First-principles data

formula & space group & experiment & theory & remark & result \\
\hline
RbCd3InO5 & P2/m & - & r2SCAN & - & shear modulus of elasticity 48 GPa; modulus of elasticity in tension 127 GPa \\
ErAl3(BO3)4 & R32 & volume 8.99 Å³/atom (296 K, diffraction) & PBE & - & volume per atom 9.2 Å³ per atom \\
TlTaWO6 & Ima2 & - & r²SCAN, an upper bound & - & stabilisation energy of the polar phase relative to the non-polar reference 19.4 meV atom⁻¹; polarization switching barrier 19.4 meV atom⁻¹ \\
MgIn2Se4 & R-3m & - & G0W0@r²SCAN & - & lowest direct QP gap from one-shot GW starting from r2SCAN 1.74 eV; r2SCAN-based G0W0 direct–fundamental gap difference 0.00 eV \\
Tl3FeF6 & P21/c & - & r²SCAN+U & - & calculated band gap E_g 3.17 eV \\
(S2Cl3)2(SO4) & C2 & - & r²SCAN+D4 & - & crystal density 2.19 g/cm^3; E_hull (compound itself excluded from the hull) 166 meV atom⁻¹ \\
KMn3CuP3 & Pmm2 & - & r2SCAN & - & volume per atom 19.0 Å³ per atom \\
LiBa3CoVO8 & P3m1 & - & r2SCAN & - & volume per atom 15.2 Å³ per atom \\
KNiVF5 & C2/m & - & r²SCAN+rVV10 & - & magnetization M 0.00 μ_B/atom \\
LaCo3 & R-3m & - & r2SCAN & - & crystal density 7.24 g/cm^3; E_hull (compound itself excluded from the hull) -16 meV atom⁻¹; crystal binding energy relative to isolated atoms 4.56 eV per atom; DOS(E_F) 0.81 per eV per atom \\
CrSbS3 & Pnma & - & r2SCAN & - & volume per atom 20.9 Å³ per atom \\
PtInGa & P4/nmm & - & r2SCAN & - & formation enthalpy -0.60 eV per atom \\
Cs4SnF6 & Imm2 & - & r²SCAN+rVV10 & - & crystal density 4.48 g/cm^3; E_hull (compound itself excluded from the hull) 57 meV atom⁻¹; crystal binding energy relative to isolated atoms 3.87 eV per atom \\
LaTe & P63/mmc & LaTe (cubic, Fm-3m): density 6.68 g/cm³ (theoretical density) & r2SCAN & - & crystal density 6.31 g/cm^3; E_hull (compound itself excluded from the hull) 78 meV atom⁻¹; crystal binding energy relative to isolated atoms 4.86 eV per atom; DOS(E_F) 0.63 per eV per atom \\
MnSn2Te3 & P4/nmm & - & HSE06 & - & calculated band gap E_g 0.34 eV \\
KIrF5 & C2/c & - & r2SCAN & - & crystal density 5.07 g/cm^3; E_hull (compound itself excluded from the hull) -1 meV atom⁻¹; crystal binding energy relative to isolated atoms 3.92 eV per atom \\
NaLu2AuTe4 & R3m & - & r2SCAN & - & formation enthalpy -1.18 eV per atom \\
Ba4CuO5 & P21/m & - & r2SCAN & - & maximum local magnetic moment 0.50 μ_B; saturation magnetic polarisation J_s 0.00 T; energy by which FM order is favored over the best competing order -87.6 meV per magnetic atom \\
Au2Ga2Bi & P63/mmc & - & r2SCAN & - & bulk modulus B 83 GPa \\
Nd2O2(SO4) & C2/c & - & r²SCAN+rVV10 & - & formation enthalpy -2.97 eV per atom \\
Y3GaGe & Pnma & - & r2SCAN & - & formation enthalpy -0.78 eV per atom \\
stannite Cu2ZnGeSe4 & I-42m & - & HSEsol & - & magnetization M 0.00 μ_B/atom \\
Nd2(OH)6·3H2O & Pmn21 & - & r²SCAN+rVV10 & 4f moments left out & magnetization M 0.00 μ_B/atom \\
LaNiSiH & P4/nmm & - & r2SCAN & - & volume per atom 16.1 Å³ per atom \\